1. AlZr3N4 (space group Pm-3m): r²SCAN volume 11.5 Å³ per atom
2. Ba10(PO4)6S (space group P-3): r²SCAN volume 17.1 Å³ per atom [experiment: volume 17.00 Å³/atom (diffraction)]